DFT results

According to HSE, BLi₃N₂ (P4₂/mnm, tetragonal) (under 15 GPa pressure) has a V/N of 8 Å³ per atom. In experiments on BLi3N2 (P42/mnm) at ambient pressure, the volume is 9.45 Å³/atom (diffraction).
According to GGA-PBEsol, stannite Ag2CdGeSe4 (I-42m) has a maximum zone-centre phonon frequency ω_max of the modelled cell of 260.8 cm^-1.
At the r²SCAN level, AgCuMo₆ (Pm-3, cubic) shows a density of states within about 0.2 eV of the Fermi energy of 0.787 states/eV per atom.
According to PET-MAD-S 1.6 (machine-learned potential), Al₃MgSr (I-4m2, tetragonal) has a lowest zone-center optical phonon frequency (negative if imaginary) of 124.5 cm^-1.
According to GGA-PBEsol, Br₃CsPb (Cmcm, orthorhombic) (ε_biax = +2.4% in the (010) plane) has a strain energy of 2.699 meV atom⁻¹ and an avg. in-plane stress (+ = tension) of 0.501 GPa.
According to r²SCAN, GeNb₇ (Pm-3, cubic) has a K_0 of 178 GPa.
At the PET-MAD-S 1.6 (machine-learned potential) level, Ge₂S₂Te (Cc, monoclinic) shows an arithmetic mean of the Voigt and Reuss shear moduli of 5.49 GPa, a Young's modulus (Voigt–Reuss–Hill average) of 13.57 GPa, a ν_VRH of 0.236, a longitudinal wave velocity of the polycrystalline aggregate of 2.245 km/s, a speed of sound (shear waves, polycrystal) of 1.320 km/s and a θ_D from elastic constants of 132.5 K.
According to PET-OMAD-S (machine-learned potential), AlLa₂O₆Y (R-3, rhombohedral) (remark: without LO-TO splitting) has an ω_max(Γ) of 637 cm^-1.
At the r²SCAN+D3(BJ) level, PtO2 (P63mc) (+1% biaxial strain in the (0001) plane) shows an a-axis lattice constant of 3.160 Å, a c lattice constant of 8.207 Å, a theoretical density of 10.63 g/cm^3, a ⟨d_NN⟩ of 2.041 Å, a shortest Pt–X distance (X in the first shell) of 2.041 Å and a distance from Pt to its farthest first-shell neighbor of 2.042 Å. Measurements on unstrained PtO2 (P63mc) find a = 3.1, c = 8.32 Å (powder). Measurements on unstrained PtO2 (phase not stated) find a density of 10200 kg/m³, or 10.2 g/cm³ (298 K).
According to HSEsol, LiPtScSn (F-43m, cubic) has a calculated bandgap energy of 1.1 eV.
According to GGA-PBEsol, SrNiCuZn (R3m) has a lowest zone-center optical phonon frequency (negative if imaginary) of 68.00 cm^-1, a basal-plane resistivity due to electron-phonon scattering at 300 K of 8.914 μΩ·cm, a phonon-limited electrical resistivity ρ_c at 300 K of 42.82 μΩ·cm, an electron-phonon coupling parameter of 0.263 and a conduction-electron mean free path at 300 K of 11.33 nm.
According to optB88-vdW, As₂BaPt (P2/m, monoclinic) has a V/N of 26 Å³ per atom.
At the DFT-LDA level, K2InBiBr6 (R3) shows an electron effective mass m* of 0.54 m_e.
At the HSE level, Mg2Cd3S4Se (R3m) (remark: without LO-TO splitting) shows an ω_max(Γ) of 376 cm^-1.
According to HSE, TaNbSi3C5 (P3m1) (at 4.5 GPa) has a calculated bandgap energy of 0.0 eV.
At the GGA-PBEsol level, Mg₂Mn₂S₃Se (R3m, rhombohedral) (remark: not the ground state) shows a hole effective mass m_h* harmonically averaged over directions of 0.410 m_e.
At the optB86b-vdW level, BaSrCaFeO5 (Imm2) (at 2 GPa) shows a density of states within about 0.2 eV of the Fermi energy of 0.406 states/eV per atom, a DOS spin polarization near E_F of -88.39 % and a largest local spin magnetic moment μ_spin of 2.199 μ_B.
At the r²SCAN level, AlB2-type B₂Zr (P6/mmm, hexagonal) (ε_biax = -1% in the (10-10) plane) shows a c lattice constant of 3.517 Å, a theoretical density of 6.178 g/cm^3, a ⟨d_NN⟩ of 2.052 Å, a shortest Zr–X distance (X in the first shell) of 2.529 Å, a distance from Zr to its farthest first-shell neighbor of 2.540 Å and an out-of-plane strain ε_⊥ for the (10-10) orientation of 0.304 %. Experimentally, unstrained B2Zr (C32 (AlB2 type), P6/mmm) has a = 3.169, c = 3.531 Å. Experimentally, unstrained B2Zr (P6/mmm) has a density of 6.1 g/cm³ (pore-free).
At the r²SCAN+rVV10 level, CdHgTe₂ (P3m1, trigonal) (at the lattice parameters of PbCdTe₂) shows a lowest zone-center optical phonon frequency (negative if imaginary) of -27.01 cm^-1.
At the vdW-DF2 level, GeSi2C3 (Cm) (+2% biaxial strain in the (001) plane, other dimensions held) shows a calculated bandgap energy of 1.2 eV.
According to DD-PBE0, GeO₄Ti (Cmmm, orthorhombic) (at the lattice parameters of GeSiO₄) has a calculated bandgap energy of 3.3 eV.
At the r²SCAN level, Mn₈SeTe₇ (P3m1, trigonal) (at the lattice parameters of Zn₈SeTe₇) (remark: without LO-TO splitting) shows an ω_max(Γ) of 259 cm^-1.
According to AM05, GeO₄Sn (I4₁md, tetragonal) (remark: doubtful) has a one-third of the trace of the high-frequency dielectric tensor of 4.371 and a n_avg (long-wavelength limit, mean over directions) of 2.091.
At the MACE-MPA-0 (machine-learned potential) level, Nb₂Ru (Fmmm, orthorhombic) shows a V/N of 17 Å³ per atom.